rhombohedral NaLaS2 (R-3m) by DFT-PBEsol => volume 24.8 Å³ per atom
trigonal Ti2C (R-3m) by PET-MAD-S 1.6 (machine-learned potential) => volume 13.3 Å³ per atom
cubic Li2AuSn (F-43m), at p = 5 GPa by DFT-PBE => volume 16.3 Å³ per atom; vs experimental value: Li2AuSn (F-43m) at ambient pressure: volume 16.68 Å³/atom (diffraction)
orthorhombic Sr4ZrTi3O12 (Pmmm), under biaxial strain of -0.5% in the (010) plane by rigid-ion Morse (force field) => volume 12.6 Å³ per atom
trigonal Nb2CoCuSn2 (P3m1), +1.5% uniaxial strain parallel to [1-100] by DFT-PBE => volume 17.5 Å³ per atom
monoclinic GaSc2AlN4 (P2/m) by PET-OMAD-S (machine-learned potential) => volume 10.0 Å³ per atom
tetragonal TlCrTe2 (P4/mmm) by DFT-PBE => volume 28.0 Å³ per atom
orthorhombic SrPbZr2O6 (Pmm2), -1.2% uniaxial strain parallel to [010] by DFT-PBE => volume 14.8 Å³ per atom
monoclinic Hf4Ti3N7 (C2/m), -1% uniaxial strain parallel to [010] by DFT-PBEsol => volume 10.5 Å³ per atom
tetragonal VMoC (I-4m2) by PET-OMat-S (machine-learned potential) => volume 12.0 Å³ per atom
ZrCl4 (P2/c), -1.2% uniaxial strain along [100] by DFT (LDA) => volume 24.7 Å³ per atom; vs experimental value: unstrained ZrCl4 (P2/c): volume 27.82 Å³/atom (diffraction)
cubic MgAg2Au (Fm-3m) by DFT-PBE => volume 18.0 Å³ per atom
Zn2HgSeTe2 (P3m1) by WC => volume 28.9 Å³ per atom
monoclinic Ta2Nb2AsP3 (C2), -1% uniaxial strain parallel to [010] by DFT-PBEsol => volume 15.8 Å³ per atom
trigonal PbSb4Te7 (P-3m1) by DFT (LDA) => volume 31.4 Å³ per atom
GeBi2S2Te2 (Cm), at 4 GPa by PET-MAD-S 1.6 (machine-learned potential) => volume 27.9 Å³ per atom
Sc2Ge2Te5 (P-3m1), -2.4% biaxial strain in the (0001) plane by rev-vdW-DF2 => volume 27.6 Å³ per atom
trigonal GaIn2As3 (P3m1) by optB88-vdW => volume 28.1 Å³ per atom
CaFe2Se4 (Fd-3m) by MACE-MPA-0 (machine-learned potential) (remark: not the ground state) => volume 22.2 Å³ per atom
PbF2 (Fm-3m) by PET-OMAD-S (machine-learned potential) => volume 17.1 Å³ per atom; vs experimental value: volume 17.38 Å³/atom (diffraction)
TiCoAgAl (P4mm), -2.4% biaxial strain in the (001) plane by MACE-MPA-0 (machine-learned potential) => volume 14.3 Å³ per atom
monoclinic Ti4GeSi7 (C2), -1.5% uniaxial strain parallel to [001] by DFT-PBEsol => volume 13.9 Å³ per atom
monoclinic Hf2Ti3VN6 (Cm) by DFT-PBEsol => volume 10.0 Å³ per atom
trigonal CdHgSSe (P3m1), -1.6% uniaxial strain parallel to [0001] by MACE-MPA-0 (machine-learned potential) => volume 28.5 Å³ per atom
rhombohedral SnSi3Ge4 (R3m), under biaxial strain of -2.25% in the (0001) plane by DFT-PBE => volume 23.0 Å³ per atom
monoclinic NaVO2 (C2/m), under biaxial strain of +2.4% in the (100) plane by DFT-PBEsol => volume 10.3 Å³ per atom
hexagonal WS2 (P6_3/mmc), +2% uniaxial strain parallel to [11-20] by GFN1-xTB (tight binding) => volume 17.3 Å³ per atom; vs experimental value: unstrained WS2 (P63/mmc): volume 17.68 Å³/atom (diffraction)
hexagonal CdIn (P-6m2) by DFT-PBE => volume 25.7 Å³ per atom
tetragonal Mo3Fe3Al2C2 (P-4m2), at p = 2 GPa by DFT-PBE => volume 12.6 Å³ per atom
cubic Mn3CuZn4 (Im-3m), under biaxial strain of -2% in the (111) plane by DFT-PBE => volume 13.1 Å³ per atom
triclinic Zr2Br3Cl5 (P1), under biaxial strain of +1% in the (001) plane by PBE+D3(BJ) => volume 29.9 Å³ per atom
hexagonal HgTe (P6_422) by DFT-r2SCAN => volume 31.7 Å³ per atom; vs experimental value: HgTe (F-43m): volume 34.01 Å³/atom (diffraction)